Sb₄MnSe₈ (space group R3̄m), (0001) biaxial strain, ε = +1.6% / MS0 / net magnetic moment 0.31 μB per atom
ZnAgSc₂ (space group Cmcm) / HSE06 / density of states within about 0.2 eV of the Fermi level 0.459 states/eV per atom
AlCu₅Co₂ (space group R3̄m), +1.5% strain along the [0001] axis, no transverse cell relaxation / PBEsol / net magnetic moment 0.39 μB per atom
WBaAs₃ (space group C2/m) / PET-OMat-S (machine-learned potential) (remark: without LO-TO splitting) / highest zone-center phonon frequency 281 cm⁻¹
MnLiK₂H₆ (space group P3̄m1) / PET-OMat-S (machine-learned potential) / lowest optical phonon at the zone centre (negative if imaginary) 84.81 cm⁻¹
ordered In₀.₈₇₅Al₀.₁₂₅Sb (space group Amm2), -3% strain applied along the [010] axis / PBEsol / volume 33.5 Å³ per atom
In₂AgAuNi₂ (space group Amm2) / r2SCAN / density of states within about 0.2 eV of the Fermi level 0.450 states/eV per atom
Cd5Al2 (space group C2/c), on the lattice of Ag5Al2 / AM05 / density of states within about 0.4 eV of the Fermi level 0.333 states/eV per atom
Pd₃Ni₂Co₄ (space group Immm) / MACE-MPA-0 (machine-learned potential) (remark: without LO-TO splitting) / highest zone-center phonon frequency 216 cm⁻¹
Hg₂Zn₃MgTe₆ (space group C2), (001) biaxial strain, ε = +1.6% / HSE06 / lattice constant a 6.405 Å / lattice constant b 19.41 Å / lattice constant c 6.203 Å / density 5.976 g/cm³ / mean distance to the nearest neighbour 2.718 Å / shortest distance from Hg to its first shell of neighbours 2.835 Å
Ni₃Pd₂PtCo₄ (space group P4mm), at a pressure of 10 GPa / r2SCAN / density of states within about 0.2 eV of the Fermi level 0.834 states/eV per atom / spin polarisation near the Fermi level -62.00 % / largest spin moment on one atom 2.071 μB
C₆H₇NO₃ (space group P2₁/m), at a pressure of 1.5 GPa / r2SCAN+D3(BJ) / lowest optical phonon at the zone centre (negative if imaginary) 66.94 cm⁻¹
Al₃Fe₅ (space group Cmmm) / BEEF-vdW / density of states within about 0.2 eV of the Fermi level 1.152 states/eV per atom / spin polarisation near the Fermi level -62.58 % / largest spin moment on one atom 2.497 μB
Cu₅Ru₃Nb₈ (space group P4mm) / MACE-MPA-0 (machine-learned potential) / shear modulus (Hill average) 29.38 GPa / Young's modulus (Hill average) 82.97 GPa / elastic constant C11 253.1 GPa / elastic constant C12 108.5 GPa / elastic constant C13 133.3 GPa / elastic constant C33 174.8 GPa
PdY (space group Cmcm) / BEEF-vdW / density of states within about 0.2 eV of the Fermi level 0.700 states/eV per atom / mean Fermi velocity 4.657 10⁵ m/s
Bi₂PbS₄ (space group Cmcm) / HSE06 / onset of strong absorption (10 per μm) 2.140 eV / reflectance at 589 nm 42.39 % / refractive index at 589 nm 4.696 / refractive index at 193 nm 0.995 / extinction coefficient at 193 nm 2.024
ordered Cs₀.₇₅K₀.₂₅F (space group R3m) / AM05 / mean electron effective mass 0.45 electron masses
AgNaC₂N₂ (space group R3̄m) / PET-MAD-S 1.6 (machine-learned potential) / lowest optical phonon at the zone centre (negative if imaginary) 58.84 cm⁻¹
PdSc₂Sb₃ (space group P4̄m2), (001) biaxial strain, ε = -1.5% / SCAN / density of states within about 0.2 eV of the Fermi level 0.565 states/eV per atom
MAX-phase GaMo₂C / HSE06 / computed band gap 0.00 eV [expt.: band gap 0 eV (a metal, no gap)]
AuAg2Bi4 (space group C2/m) / PET-OMAD-S (machine-learned potential) / shear modulus (Hill average) 12.63 GPa / Young's modulus (Hill average) 35.63 GPa / Poisson's ratio (Hill average) 0.411 / longitudinal speed of sound in a polycrystal 2.673 km/s / transverse speed of sound in a polycrystal 1.040 km/s / elastic Debye temperature 119.5 K
BaNdV2O5 (space group P4/mmm) / PBEsol+DMFT / largest lasting moment of a d shell in the paramagnet 1.458 μB / largest instantaneous moment of a d shell 2.079 μB / mass enhancement of the quasiparticles 3.065
MoW₄Nb₃ (space group P4/mmm) / SCAN+rVV10 / reflectance at 589 nm 58.45 % / refractive index at 589 nm 3.258 / extinction coefficient at 589 nm 3.638 / refractive index at 193 nm 1.139 / extinction coefficient at 193 nm 3.482
Cr₂B (space group Fddd), (001) biaxial strain, ε = +3.6% / HSEsol / density of states within about 0.4 eV of the Fermi level 0.512 states/eV per atom
MgCaRb₂Sb₂ (space group P4̄m2) / PBEsol / elastic constant C33 32.01 GPa / elastic constant C44 8.47 GPa / Poisson's ratio (Hill average) 0.262 / longitudinal speed of sound in a polycrystal 3.188 km/s / transverse speed of sound in a polycrystal 1.811 km/s / elastic Debye temperature 181.0 K
AuMgF₅ (space group P1̄) / r2SCAN / shear modulus (Hill average) 23.61 GPa / Young's modulus (Hill average) 59.46 GPa / Poisson's ratio (Hill average) 0.259 / longitudinal speed of sound in a polycrystal 3.612 km/s / transverse speed of sound in a polycrystal 2.059 km/s
C₈H₂Cl₄O₄ (space group C2/m), at a pressure of 4.5 GPa / DD-r2SCANH / computed band gap 5.50 eV
Ni₂Ge (space group P4/nmm) / AM05 / density of states within about 0.2 eV of the Fermi level 0.270 states/eV per atom
Au12Sn3Sb (space group Fmm2) / r2SCAN / volume 19.3 Å³ per atom
CoFeMn₂N₄ (space group I4̄) / HSE06 (remark: doubtful: it includes the strain energy of another functional's geometry) / formation energy 0.50 eV per atom
Fe₂Y₂CGe₂ (space group C2/m) / r2SCAN / density of states within about 0.2 eV of the Fermi level 0.494 states/eV per atom
AlNiMoTa (space group F4̄3m), +0.75% strain applied along the [001] axis / r2SCAN / density 10.22 g/cm³ / mean distance to the nearest neighbour 2.675 Å / shortest distance from Mo to its first shell of neighbours 2.675 Å / longest distance from Mo to its first shell of neighbours 2.675 Å / mean transverse strain -0.233 %